r²SCAN+rVV10 gives Mg2CoGa (P63/mmc) a net spin moment of 0.00 μB per atom. HSE predicts that monoclinic Be2B2O5 (C2, no. 5) has a net spin moment of 0.00 μB per atom. r²SCAN predicts that hexagonal Pt4Cu3Au12 (P6_3/m, no. 176) has a net spin moment of 0.00 μB per atom. r²SCANh gives wurtzite ZnS (P63mc) a net spin moment of 0.00 μB per atom. r²SCAN gives monoclinic ScHf3TiMoN6 (C2, no. 5) a net spin moment of 0.00 μB per atom. In experiments on FeCu (alloy, Fm-3m), the saturation moment per atom is 1.162 μB (0 K, saturation magnetization). r²SCAN predicts that tetragonal FeCu (P4/nmm, no. 129) has a net spin moment of 1.44 μB per atom. r²SCAN gives monoclinic Mg2Zr6N9 (C2/m, no. 12) a net spin moment of 0.00 μB per atom. HSE gives orthorhombic BiO2 (Pnna, no. 52) a net spin moment of 0.00 μB per atom. r²SCAN predicts that trigonal Ti9In4C6 (P-3m1, no. 164) has a net spin moment of 0.00 μB per atom. r²SCAN+rVV10 predicts that monoclinic (H3O)2SnCl6·8H2O (P2_1/c, no. 14) has a net spin moment of 0.00 μB per atom. r²SCAN gives hexagonal Zr4GaC3 (P6_3/mmc, no. 194) a net spin moment of 0.00 μB per atom. r²SCAN predicts that cubic V2GaAl20 (Fd-3m, no. 227) has a net spin moment of 0.00 μB per atom.